Simulation summary

monoclinic Sr₂InTaO₆ in C2/m
functional: PBEsol
mean atomic volume: 13.4 Å³ per atom
measured: volume 13.61 Å³/atom (diffraction)

tetragonal Hf₂CS₂ in I4/mmm
functional: LDA
mean atomic volume: 19.4 Å³ per atom

tetragonal Sr₂TiSnO₆ in P4/mmm
functional: PET-OMat-S (machine-learned potential)
mean atomic volume: 13.1 Å³ per atom

hexagonal WSe₃ in P6/mmm
functional: PET-OMAD-S (machine-learned potential)
mean atomic volume: 31.5 Å³ per atom

W2C in P-31m, -0.75% biaxial strain in the (0001) plane
functional: rSCAN
mean atomic volume: 12.3 Å³ per atom

tetragonal ordered HgS₀.₈Te₀.₂ in I4̄m2
functional: Stillinger-Weber (force field)
mean atomic volume: 26.6 Å³ per atom

tetragonal NaYGe₂O₆ in P4/mmm, under 16 GPa
functional: PBEsol
mean atomic volume: 9.8 Å³ per atom

trigonal Zr₂InS₃ in P3̄m1
functional: PBE
mean atomic volume: 22.1 Å³ per atom